- epsilon-TaN [No. 189]: MACE-MPA-0 (machine-learned potential) volume 11.2 Å³ per atom [experimental value: volume = 11.34 Å³/atom (diffraction)]
- monoclinic Be$_2$BrCl$_3$ [No. 8]: rev-vdW-DF2 volume 22.9 Å³ per atom
- Mg4H2O5 [P-3m1]: PBE+D3(BJ) volume 8.5 Å³ per atom
- B2 CoAl: r²SCAN volume 11.3 Å³ per atom
- tetragonal Ag$_2$InN$_2$I [No. 119]: PET-OMAD-S (machine-learned potential) volume 17.1 Å³ per atom
- monoclinic Y$_2$In$_2$AlN$_5$ [No. 12]: PBEsol volume 12.4 Å³ per atom
- tetragonal SiGe$_3$ [No. 115]: PET-OMAD-S (machine-learned potential) volume 22.0 Å³ per atom
- Na2TaNbO6 [R3]: PBE volume 12.3 Å³ per atom
- monoclinic In$_5$GaSb$_2$As$_4$ [No. 6]: MACE-MPA-0 (machine-learned potential) volume 30.7 Å³ per atom
- cubic LaY$_3$Se$_4$ [No. 221]: LDA volume 23.7 Å³ per atom
- GaP: PBEsol volume 20.6 Å³ per atom [experimental value: volume = 20.24 Å³/atom (diffraction)]
- tetragonal FePdNi$_2$ [No. 139]: PBEsol volume 11.8 Å³ per atom
- trigonal Cd$_3$Hg$_3$Be$_5$ZnS$_{12}$ [No. 157]: PBE volume 20.5 Å³ per atom
- B2NP [Cm]: PBE+D3(BJ) (remark: doubtful: it relaxed to a cell whose proportions differ from the given one's by over 8%) volume 9.5 Å³ per atom
- orthorhombic InGaSb$_2$ [No. 31]: LDA volume 30.6 Å³ per atom
- hexagonal SiGe [No. 187]: r2SCAN+rVV10 volume 21.2 Å³ per atom
- Mg2HgZnS4 [Pm]: PET-MAD-S 1.6 (machine-learned potential) volume 22.7 Å³ per atom
- orthorhombic NbWMo [No. 42]: LDA volume 15.8 Å³ per atom
- monoclinic Mg$_4$ZnHg$_3$Se$_2$Te$_6$ [No. 8]: PBE volume 32.8 Å³ per atom
- monoclinic Cs$_2$Mg$_2$BrCl$_2$I$_3$ [No. 6]: MACE-MPA-0 (machine-learned potential) volume 38.0 Å³ per atom
- InAlN2 [Pmn21]: rSCAN volume 12.7 Å³ per atom
- monoclinic Ga$_2$AlInSb$_4$ [No. 6]: PBE volume 31.7 Å³ per atom
- monoclinic TaZrTi$_2$Si$_4$ [No. 6]: PBEsol volume 15.3 Å³ per atom
- NaBa2ReO6 [Fm-3m]: PBEsol volume 14.3 Å³ per atom [experimental value: volume = 14.18 Å³/atom (diffraction)]